DFT results

crystal; symmetry; case; experimental value; theory; remark; result
CsRbSn2Cl6; #123; at 1 GPa; -; GGA-PBEsol; -; volume 32.0 Å³/atom
HfTiN; #65; -; -; rVV10; -; computed band gap 0.00 eV
Cu6GaSn; Pmm2; +1.6% biaxial strain in the (001) plane; -; r²SCAN; -; computed band gap 0.00 eV
NaSrIn3P4; #215; -; -; GGA-PBEsol; -; computed smallest direct gap 0.339 eV
rhombohedral BiI3; R-3; -; smallest direct gap = 1.96 eV (single crystal, spectroscopic ellipsometry); HSE06@PBE; -; computed smallest direct gap 2.986 eV
Ca3Zr3In2N2; #115; -; -; GGA-PBEsol; -; "density 5.496 g/cm³; mean distance to the nearest neighbour 2.470 Å; lattice constant a 4.614 Å; lattice constant c 9.245 Å; mean distance from the Ca site to its 2 nearest neighbours 2.347 Å"
YSc2In2N5; #8; -3% biaxial strain in the (001) plane; -; GGA-PBE; doubtful; "hole mass (harmonic mean over directions) 0.486 m_e; energy relative to the unstrained cell 26.66 meV/atom"
Ti2Cl3Br3; -; 2D sheet; -; HSE; doubtful; ionization potential 7.01 eV
Hf2Zr5N7; #166; -2.25% biaxial strain in the (0001) plane; -; LDA; -; density of states within about 0.4 eV of the Fermi level 0.312 states/eV per atom
CuSe; #129; -; CuSe (P63/mmc): formation enthalpy = -39.5 kJ/mol (298 K); PET-MAD-S 1.6 (machine-learned potential); doubtful: it includes the strain energy of another functional's geometry; formation energy -0.13 eV/atom
NaCl-type SrS; -; -; band gap = 4.1 eV (298 K); HSE; -; computed band gap 3.48 eV
Zr3N2O3; #63; +1% uniaxial strain along [001]; -; GGA-PBEsol; -; volume 14.2 Å³/atom
Mg7La; #123; +2% biaxial strain in the (001) plane; -; r²SCAN; -; volume 25.6 Å³/atom
Sn4S3Se5; #8; +1% biaxial strain in the (100) plane; -; PBE+D3(BJ); -; "longest distance from Sn to its first shell of neighbours 2.735 Å; strain normal to the (100) plane -1.103 %"
Ti2PdZn; #123; -; -; GGA-PBEsol; -; density of states within about 0.4 eV of the Fermi level 1.088 states/eV per atom
Cd2Si2P3I3; #8; at 2 GPa; -; LDA; -; density of states within about 0.2 eV of the Fermi level 0.284 states/eV per atom
NbMoTi2Si4; #25; -; -; r²SCAN; -; volume 14.9 Å³/atom
BeBrCl; #46; +2% uniaxial strain along [001]; -; HSE06@PBE; -; computed smallest direct gap 7.029 eV
MgO; Fm-3m; +1.5% uniaxial strain along [110]; -; rigid-ion Morse (force field); -; "energy relative to the unstrained cell 1.650 meV/atom; uniaxial stress, positive in tension 3.661 GPa"
Mo3Al; #225; -; -; EAM (force field); -; volume 16.3 Å³/atom
GeSiC2; P-6m2; +1% uniaxial strain along [0001]; -; PBE+D3(BJ); -; computed band gap 1.37 eV
cubic SrTiO3; #221; at 4 GPa; -; rigid-ion Morse (force field); -; lowest optical phonon at the zone centre (negative if imaginary) 178.3 cm⁻¹
ScInN2; R-3m; +2.4% biaxial strain in the (0001) plane; -; PET-OMat-S (machine-learned potential); without LO-TO splitting; highest zone-center phonon 526 cm-1
NbGeSb; #129; -1.5% uniaxial strain along [110]; -; AM05; -; computed band gap 0.00 eV
ZrTiSe4; #10; +1% biaxial strain in the (100) plane; unstrained ZrTiSe4 (P2/m): volume = 23.13 Å³/atom (diffraction); LDA; -; volume 22.2 Å³/atom
L12 Pt3Ga; -; +4.5% uniaxial strain along [001], other dimensions held; -; revTPSS; -; computed band gap 0.00 eV
CsLiZnF4; #123; at 6 GPa; -; mBJ; -; computed band gap 6.56 eV
CaPd2Ge2; I4/mmm; -; -; AM05; -; density of states within about 0.2 eV of the Fermi level 0.508 states/eV per atom
rhombohedral Sb2Se3; #166; -; Sb2Se3 (Pnma): formation enthalpy = -30.5 kcal/mol, or -0.265 eV/atom (298 K, high-temperature calorimetry); vdW-DF-C09; -; formation energy -0.30 eV/atom
GeSiO4; #20; -; -; GGA-PBEsol; -; hole mass (harmonic mean over directions) 2.646 m_e
Sn2ZrPtS4Se4; -; 2D sheet, +3% uniaxial strain in its plane, at right angles to a shortest lattice vector; -; GGA-PBEsol; -; "energy relative to the unstrained cell 7.033 meV/atom; uniaxial stress, positive in tension 1.897 N/m"
IrCoCuAl; #216; -; -; GGA-PBEsol; -; formation energy -0.25 eV/atom